Computed values

* ScHf₄AlN₂ (scandium hafnium aluminum nitride) [P6̄m2]: GGA-PBEsol enthalpy of formation -1.05 eV atom⁻¹
* Ga₄AlPAs₄ [P1], Vac_Ga⁰ defect (site 3 of 4), 30 atoms per supercell: PW91 calculated occupied-unoccupied gap 0.000 eV
* NaCl-type CaTe: GGA-PBE bulk modulus B 37 GPa; vs measured: bulk modulus = 41.8 GPa (high-pressure X-ray diffraction)
* TiNbSi₄ (titanium niobium silicide) [F222], (110) surface, 8.3 Å thick: GGA-PBEsol density of electronic states g(E) within roughly 0.2 eV on either side of the Fermi level 0.524 states/eV per atom